{"formula": "Zr3VCN3", "sg": "Amm2", "xc": "DFT (PBE)", "heat of formation [eV atom⁻¹]": -1.35}
{"formula": "rhombohedral TaNb2VN4", "sg": "R3m, rhombohedral", "xc": "PET-OMat-S (machine-learned potential)", "heat of formation [eV atom⁻¹]": -0.95}
{"formula": "tetragonal SrPbTi2O6", "sg": "P4mm, tetragonal", "xc": "DFT (PBEsol)", "heat of formation [eV atom⁻¹]": -2.85}
{"formula": "tetragonal W2MoV3Si3", "sg": "I4mm, tetragonal", "xc": "PET-MAD-S 1.6 (machine-learned potential)", "heat of formation [eV atom⁻¹]": -0.22}
{"formula": "monoclinic Na6LiAuS4", "sg": "C2/m, monoclinic", "xc": "PET-MAD-S 1.6 (machine-learned potential)", "heat of formation [eV atom⁻¹]": -1.19}
{"formula": "tetragonal HfZrN2", "sg": "P4/nmm, tetragonal", "xc": "MACE-MPA-0 (machine-learned potential)", "heat of formation [eV atom⁻¹]": -1.78}
{"formula": "trigonal MoSiC2", "sg": "P3m1, trigonal", "xc": "DFT (PBEsol)", "heat of formation [eV atom⁻¹]": 0.17}
{"formula": "orthorhombic ZrTi7N4", "sg": "Amm2, orthorhombic", "xc": "DFT (PBEsol)", "remark": "doubtful: it includes the strain energy of another functional's geometry", "heat of formation [eV atom⁻¹]": -1.44}
{"formula": "tetragonal CsRbPb2I6", "sg": "P4/mmm, tetragonal", "xc": "DFT (PBEsol)", "heat of formation [eV atom⁻¹]": -1.12}
{"formula": "hexagonal YN", "sg": "P-6m2, hexagonal", "experiment": "YN (fcc, Fm-3m): formation enthalpy -71.5 kcal/mol (298 K)", "xc": "DFT-LDA", "remark": "doubtful: it includes the strain energy of another functional's geometry", "heat of formation [eV atom⁻¹]": -1.63}
{"formula": "tetragonal YSiGeNbS8", "sg": "I-4m2, tetragonal", "xc": "MACE-MPA-0 (machine-learned potential)", "heat of formation [eV atom⁻¹]": -0.76}
{"formula": "cubic ZrN", "experiment": "formation enthalpy -368.4 kJ/mol (298 K)", "xc": "PET-MAD-S 1.6 (machine-learned potential)", "heat of formation [eV atom⁻¹]": -1.98}
{"formula": "ZrAg", "sg": "P4/mmm", "xc": "optB88-vdW", "remark": "doubtful: it includes the strain energy of another functional's geometry", "heat of formation [eV atom⁻¹]": -0.05}
{"formula": "Ba2NaReO6", "sg": "Fm-3m", "xc": "DFT (PBE)", "heat of formation [eV atom⁻¹]": -2.30}
{"formula": "trigonal Li2MnN2", "sg": "P-3m1, trigonal", "xc": "DFT (r2SCAN)", "heat of formation [eV atom⁻¹]": -0.64}
{"formula": "trigonal Cd4GeSiO8", "sg": "P3m1, trigonal", "xc": "MACE-MPA-0 (machine-learned potential)", "heat of formation [eV atom⁻¹]": -1.69}
{"formula": "Ca3Ti2SnO9", "sg": "Amm2", "xc": "LAK", "remark": "doubtful: it includes the strain energy of another functional's geometry", "heat of formation [eV atom⁻¹]": -3.09}
{"formula": "gamma-Li3PO4", "experiment": "Li3PO4 (Pmn21): formation enthalpy -2096 kJ/mol (powder, 298.15 K, evaluated thermochemical data)", "xc": "DFT (PBE)", "heat of formation [eV atom⁻¹]": -2.44}
{"formula": "tetragonal FePd3Ni3Al", "sg": "P-4m2, tetragonal", "xc": "DFT (PBEsol)", "heat of formation [eV atom⁻¹]": -0.27}
{"formula": "kyanite (Al2SiO5)", "sg": "P-1", "experiment": "formation enthalpy -2593.8 kJ/mol (kyanite, 298.15 K)", "xc": "DFT (PBEsol)", "heat of formation [eV atom⁻¹]": -3.03}
{"formula": "hexagonal Zn3GaPAs2", "sg": "P-6m2, hexagonal", "xc": "DFT (PBEsol)", "heat of formation [eV atom⁻¹]": 0.02}
{"formula": "hexagonal W2MoN3", "sg": "P-6m2, hexagonal", "xc": "DFT (PBEsol)", "heat of formation [eV atom⁻¹]": -0.37}
{"formula": "TaMoS2Se2", "sg": "P3m1", "xc": "vdW-DF2", "remark": "doubtful: it includes the strain energy of another functional's geometry", "heat of formation [eV atom⁻¹]": -0.74}
{"formula": "orthorhombic Ni2InSb", "sg": "Pmma, orthorhombic", "xc": "DFT-LDA", "heat of formation [eV atom⁻¹]": -0.15}